First-principles data

With PET-MAD-S 1.6+D3(BJ) (machine-learned potential), we obtain for SnSSe (P-3m1) a lowest optical phonon at the zone centre (negative if imaginary) of 26.55 cm⁻¹.
In experiments on MnGeO3 (R-3), the ordered moment is 4.6 μB (for Mn, 4.2 K, time-of-flight neutron powder diffraction). Calculations on manganese metagermanate ilmenite with DFT-PBEsol yield a largest spin moment on one atom of 4.279 μB.
With DFT-PBE, we obtain for beta-pearl ash (C2/c) (uniaxially strained by +1.5% along [010]) (remark: doubtful) a hole mass (harmonic mean over directions) of 4.569 m_e.
Measurements on CoPt (phase not stated) find a density of 15.7 g/cm³ (X-ray density). With DFT-PBEsol, we obtain for L10 CoPt (P4/mmm) (spins alternating (110) planes) a density of 16.82 g/cm³ and a mean distance to the nearest neighbour of 2.589 Å.
With DFT-PBEsol, we obtain for Cd3ZnS3Se (Pm) (+0.75% uniaxial strain along [010]) a hole mass (harmonic mean over directions) of 0.298 m_e, an energy relative to the unstrained cell of 0.178 meV/atom and a uniaxial stress, positive in tension of 0.401 GPa.
With DFT-PBEsol, we obtain for ordered Cd0.5Zn0.5Se (P3m1) ((0001) in-plane biaxial strain of +0.5%) a strain normal to the (0001) plane of -0.361 %.
In experiments on Ni (Fm-3m), the band gap is 0 eV (a metal, no gap). Calculations on bcc nickel with LDA (VWN) yield a calculated band gap of 0.0 eV.
Calculations on anti-ThCr2Si2-type Er2BiO2 (under an applied pressure of 8 GPa) with DFT-PBEsol yield a calculated band gap of 0.0 eV.
With rev-vdW-DF2, we obtain for Ag2HfMoF12 (Cmmm) (uniaxially strained by -2% along [010]) a volume of 15 Å³/atom.
With PBE+D3(BJ), we obtain for ordered In0.5Ga0.5As0.5Sb0.5 (Pmm2) a formation energy of -0.1 eV/atom.
With DFT-PBE, we obtain for Ti2Si3C5 (R3m) (same cell size and shape as Zr2Si3C5) an electron effective mass of 0.84 m_e.
Calculations on ordered PbS0.25Se0.25Te0.5 (Pmm2) with DFT-r2SCAN yield a formation energy of -0.6 eV/atom.
As measured, BaTiO3 (Pm-3m) has a density of 6.02 g/cm³ (cubic) and a = 3.98 Å (perovskite (E2_1), indexed as cubic perovskite type). Calculations on cubic barium titanium oxide (Pm-3m) with DFT-PBEsol yield a density of 6.132 g/cm³, a mean distance to the nearest neighbour of 2.156 Å, a lattice constant a of 3.982 Å and a mean distance from the Ti site to its 6 nearest neighbours of 1.991 Å.
Calculations on Rb6CoGe2O8 (P-1) with PBE+U yield a formation energy of -1.9 eV/atom.
Calculations on a two-dimensional structure of ordered InTe0.25Se0.25S0.5 (-2% in-plane uniaxial strain perpendicular to the shortest lattice vector) with DFT-r2SCAN (remark: doubtful) yield an electron affinity of 4.3 eV.
In the lab, unstrained LaSO (Cmce) shows a band gap of 2.56 eV (powder, diffuse reflectance). Calculations on LaSO (Cmce) (-0.75% biaxial strain in the (001) plane) with DFT-r2SCAN yield a calculated band gap of 1.9 eV.
With DFT-PBEsol, we obtain for ordered Mg0.5Cd0.5S0.5Se0.5 (Pmm2) (+1% strain along the [010] axis, no transverse cell relaxation) a mean distance to the nearest neighbour of 2.527 Å, a shortest distance from Mg to its first shell of neighbours of 2.469 Å and a longest distance from Mg to its first shell of neighbours of 2.570 Å.
Calculations on ordered Sc0.5Ga0.25Al0.25N (Imm2) with DFT-r2SCAN (remark: doubtful: it includes the strain energy of another functional's geometry) yield an energy relative to the P4/mmm order of -29.54 meV/atom.
Calculations on AuAg2Cu3 (Fmm2) with LAK (remark: doubtful) yield a density of states within about 0.2 eV of the Fermi level of 0.242 states/eV per atom.
Calculations on NaMnIrO4 (P4322) with PBE+U yield a formation energy of -1.6 eV/atom.
With r2SCAN+rVV10, we obtain for Zr2TiN3 (C2/m) a density of states within about 0.4 eV of the Fermi level of 0.337 states/eV per atom.
With rev-vdW-DF2, we obtain for bulk Janus 3R-MoSSe a volume of 19 Å³/atom.
With revPBE, we obtain for a two-dimensional structure of ordered W0.5Mo0.5S2 (uniaxial strain of -1% parallel to the shortest primitive vector) an electron affinity of 3.9 eV.
Calculations on AuCu3Sn4 (C2/m) ((001) in-plane biaxial strain of -0.75%) with PET-MAD-S 1.6 (machine-learned potential) yield an energy relative to the unstrained cell of 0.874 meV/atom and a mean in-plane stress, positive in tension of -0.985 GPa.